Within PBEsol, trigonal HfTi₂MoN₄ (space group P3m1, trigonal) is found to have an electronic density of states near the Fermi level (within about 0.2 eV) of 0.566 states/eV per atom.

AlAs was studied in HSE06, where its calculated bandgap equals 2.12 eV. In experiments on it, the band gap is 2.16 eV (approximate).

trigonal SnSi₅C₄Ge₂ (space group P3m1, trigonal) ((101̄0) plane strained biaxially by +1.5%) was studied in PBE, where its electronic density of states near the Fermi level (within about 0.4 eV) equals 0.175 states/eV per atom and its mean biaxial stress (tension positive) equals 4.051 GPa.

cubic VN (space group F4̄3m, cubic) was studied in LAK, where its average volume per atom equals 11.1 Å³/atom. Measurements on VN (Fm-3m) find a volume of 8.82 Å³/atom (293 K, diffraction).

orthorhombic WMoRu₂Co₄ (space group Amm2, orthorhombic) ((001) plane strained biaxially by +3%) was studied in r²SCAN, where its electronic density of states near the Fermi level (within about 0.2 eV) equals 0.780 states/eV per atom.

SnSiO4 (space group Pc) (+4.5% biaxial strain in the (001) plane, other dimensions held) was studied in r²SCAN, where its avg. NN distance r_NN equals 1.677 Å, its shortest O–X distance (X in the first shell) equals 1.625 Å and its longest O bond length in the first coordination shell equals 1.627 Å.

monoclinic Nb₄SbAsN₂ (space group Pc, monoclinic) was studied in PET-OMat-S (machine-learned potential), where its average volume per atom equals 16.0 Å³/atom.

CsKPdBr4 (space group Pmmm) was studied in PBE, where its ε_s equals 5.9.

Hf3Mo3C2N4 (space group P-3m1) was studied in r²SCAN, where its average volume per atom equals 11.4 Å³/atom.

monoclinic ordered Ge₀.₅Sn₁.₅C₃ (space group Cm, monoclinic) was studied in WC, where its electronic density of states near the Fermi level (within about 0.2 eV) equals 0.234 states/eV per atom.

Within PBEsol+D3, trigonal ordered Cd₀.₅Zn₀.₅Te (space group P3m1, trigonal) ((0001) plane strained biaxially by +1.5%) is found to have an average electron effective mass of 0.10 m_e.

monoclinic RuPt₅GeSi₅ (space group Pm, monoclinic) was studied in r²SCAN (remark: doubtful: it includes the strain energy of another functional's geometry), where its ΔH_f equals -0.55 eV/atom.